DFT results

## InTe (C2/m)
PET-MAD-S 1.6+D3(BJ) (machine-learned potential) results
remark: doubtful: it relaxed to a cell whose proportions differ from the given one's by over 8%; without LO-TO splitting
highest Γ-point phonon frequency: 202 cm⁻¹

## MnFeNi (No. 8)
SevenNet-0 (machine-learned potential) results
Voigt–Reuss–Hill shear modulus: 108.3 GPa
E<sub>Hill</sub>: 289.2 GPa
Poisson's ratio (Hill): 0.335
speed of sound (longitudinal, polycrystalline): 7.038 km s⁻¹
isotropic aggregate V<sub>S</sub>: 3.507 km s⁻¹
Debye temperature (elastic): 532.5 K
lab value: MnFeNi (alloy, Fm-3m): shear modulus 76.1 GPa (293 K)